Simulation summary

formula, space group, method, remark, result, expt.
Mn5Os, "Cmmm, #65", DFT-LDA, "doubtful: the run may have ended in a false, metastable or unconverged electronic or spin state", net spin moment 0.0 μB/atom, -
SrSe2, "C2/c, #15", DFT (PBEsol), -, computed Eg 0.5 eV, -
r-boron nitride, -, HSE06 hybrid DFT, -, computed minimum vertical band gap 6.135 eV, "BN (hexagonal layered, P63/mmc): smallest direct gap = 6.36 eV (film, 300 K, photocurrent excitation spectroscopy)"
BaZnBiBr, "R-3m, #166", DFT (PBEsol), -, cell volume per atom 33 A^3/atom, -